Computed values

crystal; space group; case; method; result; measured
Hf2VCN2; P3m1; -; r²SCAN; "stiffness matrix element C33 454.6 GPa; stiffness matrix element C44 187.5 GPa; orientationally averaged unscreened plasma frequency 4.130 eV; in-plane Drude plasma frequency 4.709 eV; intraband plasma frequency ωp (E ∥ c) 2.612 eV; ρ0λ averaged over transport directions 13.09 10⁻¹⁶ Ω m²"; -
trigonal Al₃NiPt; P3m1; -; PBEsol; "stiffness matrix element C33 317.1 GPa; stiffness matrix element C44 82.82 GPa; orientationally averaged unscreened plasma frequency 5.339 eV; in-plane Drude plasma frequency 5.757 eV; intraband plasma frequency ωp (E ∥ c) 4.384 eV; ρ0λ averaged over transport directions 15.68 10⁻¹⁶ Ω m²"; -
wurtzite GaN; P6₃mc; uniaxially strained by -1% along [0001]; PBEsol; "stiffness matrix element C33 385.1 GPa; stiffness matrix element C44 92.49 GPa; total energy per atom referenced to zero strain 1.471 meV atom⁻¹; VRH Poisson's ratio 0.269; polycrystalline longitudinal sound velocity 7.408 km s⁻¹; aggregate shear-wave velocity VS 4.166 km s⁻¹"; "unstrained GaN (P63mc): C44 105 GPa (single crystal, 300 K), Poisson's ratio 0.18 (single crystal, 298 K), longitudinal speed of sound 7.799 km/s (single crystal, average of measured single-crystal elastic constants), transverse speed of sound 4.444 km/s (single crystal, average of measured single-crystal elastic constants); unstrained GaN (wurtzite, P63mc): C33 398 GPa (single crystal, bulk)"
tetragonal ordered Ge₀.₂₅Si₀.₇₅; P4̄m2; -; PBEsol; "stiffness matrix element C33 146.2 GPa; stiffness matrix element C44 71.76 GPa; VRH Poisson's ratio 0.222; HV (empirical estimate) 9.007 GPa; polycrystalline longitudinal sound velocity 7.268 km s⁻¹; aggregate shear-wave velocity VS 4.345 km s⁻¹"; -
tetragonal B₂NP; P4̄m2; -; PBEsol; "stiffness matrix element C33 504.8 GPa; stiffness matrix element C44 248.2 GPa; VRH Poisson's ratio 0.146; HV (empirical estimate) 32.40 GPa; polycrystalline longitudinal sound velocity 12.69 km s⁻¹; aggregate shear-wave velocity VS 8.173 km s⁻¹"; -
trigonal ordered AlP₀.₅As₀.₅; P3m1; under biaxial strain of +1.2% in the (0001) plane; PBEsol; "stiffness matrix element C33 151.3 GPa; stiffness matrix element C44 34.14 GPa; total energy per atom referenced to zero strain 3.292 meV atom⁻¹; average in-plane normal stress (+ tensile, − compressive) 2.020 GPa; VRH Poisson's ratio 0.265; polycrystalline longitudinal sound velocity 6.513 km s⁻¹"; -
rhombohedral ordered In₀.₅Al₀.₅N; R3̄m; -; PBEsol; "stiffness matrix element C33 468.7 GPa; stiffness matrix element C44 121.8 GPa; VRH Poisson's ratio 0.238; polycrystalline longitudinal sound velocity 7.652 km s⁻¹; aggregate shear-wave velocity VS 4.488 km s⁻¹; Debye temperature from elastic constants 677.9 K"; -
rutile GeO2; P42/mnm; +0.5% biaxial strain in the (001) plane; PBEsol; "stiffness matrix element C33 537.5 GPa; stiffness matrix element C44 139.2 GPa; total energy per atom referenced to zero strain 0.429 meV atom⁻¹; average in-plane normal stress (+ tensile, − compressive) 1.730 GPa; VRH Poisson's ratio 0.250; polycrystalline longitudinal sound velocity 8.029 km s⁻¹"; "unstrained GeO2 (rutile structure, P42/mnm): C33 599.4 GPa (298 K), C44 161.5 GPa (298 K); unstrained GeO2 (rutile, P42/mnm): longitudinal speed of sound 8.56 km/s (293 K, Hill average of single-crystal elastic constants, ultrasonic pulse); unstrained GeO2 (tetragonal, P42/mnm): Poisson's ratio 0.26 (isotropic average)"